{"formula": "hexagonal tungsten molybdenum sulfide (WMoS₄)", "sg": "P6̄m2", "case": "(0001) surface plane", "xc": "r2SCAN+rVV10", "surface energy γ [J m⁻²]": 0.19}
{"formula": "orthorhombic cesium lead germanide (Cs₂PbGe)", "sg": "Ibca", "xc": "DFT (r2SCAN)", "E_form [eV per atom]": -0.32}
{"formula": "tetragonal lithium beryllium aluminum sulfide (LiBe₂AlS₄)", "sg": "I4̄", "case": "temperature: 300, grain: 20", "xc": "Boltzmann equation in PET-MAD, on a structure that the potential relaxed and DFT didn't", "mean lattice thermal conductivity κL at room temperature (BTE, machine learning potential) [W/(m K)]": 39.13, "κL along the highest-κL direction (BTE, MLIP, 300 K) [W/(m K)]": 40.80, "phonon thermal conductivity κph in the direction where it is lowest, from the Boltzmann equation with an ML potential at room temperature [W/(m K)]": 35.80, "max/min LTC anisotropy at room temperature (MLIP-BTE)": 1.14, "isotopically pure mean κL at room temperature (MLIP, BTE) [W/(m K)]": 40.09, "average phonon linewidth-to-frequency ratio at room temperature from the Boltzmann transport equation with a machine-learned interatomic potential [%]": 0.49}
{"formula": "MoB2S4", "sg": "P63/mmc", "xc": "MPB, on r2SCAN+rVV10 with the gap of HSE06", "minimum pitch between two waveguides at 1310 nm [nm]": 955}
{"formula": "triclinic gadolinium copper oxide (Gd₃CuO₆)", "sg": "P1̄", "xc": "HSE06, on the structure from r2SCAN+U, of the electrons alone, at long wavelengths", "birefringence": 0.381, "real part of the refractive index": 2.177}
{"formula": "Li2BC", "sg": "R3m", "case": "spin-orbit: if heavy", "xc": "anisotropic Eliashberg theory in r2SCAN", "anisotropic Eliashberg Tc (r2SCAN, with any spin-orbit correction) [K]": 0.0}
{"formula": "rhombohedral potassium bismuth tantalum oxide (K₈Bi₃Ta₅O₂₄)", "sg": "R3̄m", "xc": "G0W0 with spin-orbit coupling", "calculated Eg [eV]": 3.20}
{"formula": "rhombohedral indium tin sulfide (InSnS₂)", "sg": "R3̄m", "xc": "r2SCAN+rVV10", "avg. imaginary dielectric constant from band-to-band transitions (800–2500 nm)": 6.9, "mean absorption cross section per unit volume of a small sphere in water at wavelengths from 700 to 1350 nm [μm² per μm³]": 9.6, "mean absorption cross section per unit volume of a small sphere in water at wavelengths from 400 to 700 nm [μm² per μm³]": 12.1}
{"formula": "Rb4Hf2(O2)F10", "sg": "Pnnm", "xc": "r2SCAN+rVV10", "net magnetization [μ_B/atom]": 0.00}
{"formula": "orthorhombic O₆RbTeV", "sg": "Ima2", "xc": "r2SCAN+U", "density ρ [g/cm3]": 4.73, "energy above the convex hull of competing phases [meV per atom]": -21}
{"formula": "orthorhombic Sc-Hf-Ir compound Sc₂HfIr₃", "sg": "Cmmm", "xc": "DFT (r2SCAN)", "atomic volume [Å³ per atom]": 17.0}
{"formula": "rocksalt silver(I) chloride", "xc": "hybrid DFT (HSE06)", "calculated Eg (direct) [eV]": 4.53, "experiment": "smallest direct gap 5.1 eV (roughly, at an unstated temperature, from the absorption edge)"}
{"formula": "Y2BiS", "sg": "R-3m", "xc": "DFT (r2SCAN)", "elastic shear modulus [GPa]": 46, "modulus of elasticity [GPa]": 113}
{"formula": "cubic Ti-V-Tc compound TiVTc₂", "sg": "Fm3̄m", "xc": "DFT (r2SCAN)", "incompressibility [GPa]": 243}
{"formula": "tetragonal lanthanum antimonide (La₄Sb₃)", "sg": "I4/mmm", "xc": "DFT-PBEsol", "elastic shear modulus [GPa]": 29, "modulus of elasticity [GPa]": 74}
{"formula": "tetragonal magnesium mercury sulfide (MgHg₃S₄)", "sg": "I4̄2m", "xc": "r2SCAN+rVV10", "E_form [eV per atom]": -0.55}